When cubic CoFeCrSi in F-43m, #216 (at 20 GPa) is calculated with DFT (PBE), the net magnetic moment μ is 0.61 μB per atom. When CoFeCrSi (alloy, Fm-3m) at ambient pressure is measured, the saturation moment per atom is 0.705 μB (saturation magnetization).
We ran Buckingham (force field) on hexagonal TiO2 in P6222, #180 (-2% biaxial strain in the (10-10) plane) and found that its volume is 21.2 Å3/atom. When unstrained TiO2 (P42/mnm) is measured, the volume is 10.38 Å³/atom (diffraction).
When tetragonal TiZrSr2O6 in P4/mmm, #123 is calculated with SevenNet-l3i5 (machine-learned potential), the volume is 13.6 Å3/atom.
We ran DFT-LDA on ScAl3N4 in P3m1 and found that its mean electronic dielectric constant ε∞ is 5.306, its n∞ (orientational average) is 2.303 and its optical birefringence (extraordinary minus ordinary) is -0.007.
When Sr2OCl2 in Cmmm is calculated with r2SCAN meta-GGA, the formation energy is -2.75 eV/atom.
When orthorhombic TiZr2HfO8 in Amm2, #38 is calculated with SevenNet-l3i5 (machine-learned potential), the formation energy is -3.22 eV/atom.
We ran r2SCAN meta-GGA on hexagonal BN in P63/mmc, #194 and found that its calculated smallest direct gap is 4.255 eV. Experimentally, BN (hexagonal (layered), P63/mmc) has a smallest direct gap of 6.42 eV (film, 300 K, photocurrent excitation spectroscopy).
When Pb2BiNbO6 in Amm2 (-2% biaxial strain in the (010) plane) is calculated with RPBE (remark: doubtful: it relaxed to a cell whose proportions differ from the given one's by over 8%), the strain energy Es is 3.459 meV atom⁻¹ and the mean in-plane stress (negative in compression) is -1.454 GPa.
When monoclinic MoWSi4 in P2, #3 is calculated with MS2 (remark: doubtful: it includes the strain energy of another functional's geometry), the formation energy is -0.25 eV/atom.
We ran HSE03 on rhombohedral Cs2Rb2PBr in R-3m, #166 (remark: doubtful: the step to a band edge, which was taken from another method's bands, may not hold here) and found that its calculated smallest direct gap is 0.540 eV.
When rhombohedral MnMgC2O6 in R-3, #148 is calculated with r2SCAN+rVV10, the highest spin moment of any atom is 4.257 Bohr magnetons.
We ran WC on a 2D sheet of AsSbS3 and found that its calculated bandgap is 0.79 eV.